HSE06@PBE predicts that a sheet of 2H-WS2 in P63/mmc (2 layers) has a CBM depth below vacuum of 3.6 eV. As measured, WS2 (R3m) has an electron affinity of 3.62 eV (film, 1 layer, inverse photoemission with UPS).
r2SCAN predicts that ZnCd4S4Se in Cm has a volume of 25 Å³ per atom.
PBE predicts that Co9Rh2Ir in P-62m, #189 has a calculated electronic band gap of 0.0 eV.
r²SCAN+D3(BJ) gives H_i^× in ZrHfSi2O8 in I-4m2, #119 (simulation box of 36 atoms) (remark: doubtful: the moment doesn't fit the electron count, so bands are partly filled on this k-mesh) a total magnetization of the cell of 0.895 Bohr magnetons and a max. atomic spin moment m_s of 0.306 Bohr magnetons.